Computed values

Ti$_{4}$SiC$_{2}$S (space group P$\bar{6}$m2) was studied in PBEsol+DMFT, where its largest lasting moment of a d shell in the paramagnet equals 0.071 μB, its largest instantaneous moment of a d shell equals 1.560 μB and its mass enhancement of the quasiparticles equals 1.103. GaAlBP$_{3}$ (space group Imm2) was studied in HSE06, where its density equals 3.214 g/cm³, its mean distance to the nearest neighbour equals 2.202 Å, its lattice constant a equals 3.597 Å, its lattice constant b equals 3.613 Å, its lattice constant c equals 15.94 Å and its mean distance from the P site to its 4 nearest neighbours equals 2.244 Å. Within GFN1-xTB (tight binding), tetradymite-type Bi2Te2Se (space group R-3m) (+1.5% uniaxial strain along [1-100]) is found to have an energy relative to the unstrained cell of 0.683 meV/atom and a uniaxial stress, positive in tension of 0.526 GPa. HgMn$_{3}$Se$_{3}$Te (space group P3m1) was studied in PET-OMat-S (machine-learned potential) (remark: not the ground state), where its formation energy equals -0.3 eV per atom. Within r2SCAN, Zn$_{3}$ScS$_{4}$ (space group Cmmm) (on the lattice of Mg3ScS4) is found to have a mean distance to the nearest neighbour of 2.595 Å and a mean distance from the Zn site to its 6 nearest neighbours of 2.600 Å. Mg$_{2}$Cd$_{2}$Zn$_{2}$Se$_{3}$S$_{3}$ (space group P1) was studied in LDA, where its mean electron effective mass equals 0.15 electron masses. Within PBEsol, Pd$_{2}$Zn$_{3}$ (space group R$\bar{3}$m) is found to have a volume of 14 Å³ per atom. Within HSE06, Al$_{2}$BP$_{3}$ (space group I$\bar{4}$m2) is found to have a computed band gap of 1.7 eV. Within HSE06, ordered Sn$_{0.25}$Ge$_{0.75}$S$_{0.5}$Se$_{0.5}$ (space group R3m) (-1.5% biaxial strain in the (0001) plane) (remark: doubtful: it relaxed to a cell whose proportions differ from the given one's by over 8%) is found to have a volume of 24 Å³ per atom. Within GFN1-xTB (tight binding), TiSi4C5 (space group I-4m2) is found to have an elastic Debye temperature of 791.6 K. IrSnTe$_{4}$ (space group C2/m) was studied in LDA, where its formation energy equals -0.2 eV per atom. Within LDA (VWN), Hf2Ti3Ir (space group R-3m) is found to have a density of states within about 0.2 eV of the Fermi level of 1.262 states/eV per atom. Within r2SCAN, SrBiS$_{2}$Cl (space group C2/m) is found to have a density of 4.478 g/cm³, a mean distance to the nearest neighbour of 2.734 Å, a lattice constant a of 13.98 Å, a lattice constant b of 4.111 Å, a lattice constant c of 10.23 Å and a β of the conventional cell of 91.72 °. Within r2SCAN, Pd$_{2}$PtSn (space group P4/mmm) (-4.5% biaxial strain in the (001) plane) is found to have a strain normal to the (001) plane of 5.281 %. TaPd3 (space group Pmmn) was studied in HSE06 (remark: without LO-TO splitting), where its highest zone-center phonon frequency equals 230 cm⁻¹. Within MS1, ScInOSe$_{2}$ (space group P4/nmm) is found to have a volume of 21 Å³ per atom. Within PBEsol, Ag$_{2}$TeI$_{4}$ (space group I4/m) (-0.8% biaxial strain in the (100) plane) is found to have a lowest optical phonon at the zone centre (negative if imaginary) of 34.74 cm⁻¹. Al$_{2}$NP (space group Pmc2$_{1}$) was studied in WC, where its volume equals 15 Å³ per atom. ordered Cd$_{0.2}$Mg$_{0.8}$S$_{0.8}$Se$_{0.2}$ (space group R3m) was studied in r2SCAN, where its volume equals 24 Å³ per atom. Within r2SCAN, B2 IrAl (space group Pm$\bar{3}$m) (-2.25% uniaxial strain along [001], other dimensions held) is found to have a lowest optical phonon at the zone centre (negative if imaginary) of 308.2 cm⁻¹. Sr2IrO3 (space group Immm) was studied in r2SCAN, where its volume equals 15 Å³ per atom. Within HISS, Zr$_{5}$Hg (space group P4/mmm) (on the lattice of Zr5Zn) is found to have a lowest optical phonon at the zone centre (negative if imaginary) of 72.03 cm⁻¹. Within LDA, ZrAuRh (space group I4mm) is found to have a volume of 17 Å³ per atom. Within LDA, ScZrGe4 (space group F-43m) is found to have a lowest optical phonon at the zone centre (negative if imaginary) of -72.09 cm⁻¹. MgSr2Zn (space group Fm-3m) was studied in r2SCAN, where its formation energy equals -0.1 eV per atom. Mg2Zn4S2TeSe3 (space group C2) was studied in LDA, where its computed band gap equals 1.5 eV. InGa$_{5}$Te$_{3}$Se$_{3}$ (space group Cm) (+1% uniaxial strain along [010]) was studied in rVV10, where its energy relative to the unstrained cell equals 0.491 meV/atom and its uniaxial stress, positive in tension equals 0.534 GPa. PbSiCSn (space group R3m) was studied in r2SCAN (remark: without LO-TO splitting), where its highest zone-center phonon frequency equals 811 cm⁻¹. Ti$_{3}$O (space group R$\bar{3}$c) was studied in r2SCAN, where its volume equals 14 Å³ per atom. As measured, Ti3O (P-31c) has a volume of 13.72 Å³/atom (diffraction). Within PBEsol, Ba$_{4}$Zn$_{2}$Bi$_{3}$P (space group Cm) is found to have an elastic Debye temperature of 160.6 K. Within HSE06+D3(BJ), TaWSe$_{3}$S (space group Pm) (+1.5% biaxial strain in the (001) plane, other dimensions held) (remark: doubtful: the cells may differ in a second way, such as a distortion that only some of them made, so their differences needn't come from the stated change) is found to have a density of states within about 0.2 eV of the Fermi level of 0.349 states/eV per atom and an energy relative to the unstrained cell of 6.212 meV/atom. Within r2SCAN, MoCu4 (space group I4/m) (on the lattice of MoNi4) is found to have a mean distance to the nearest neighbour of 2.481 Å and a mean distance from the Cu site to its 12 nearest neighbours of 2.518 Å.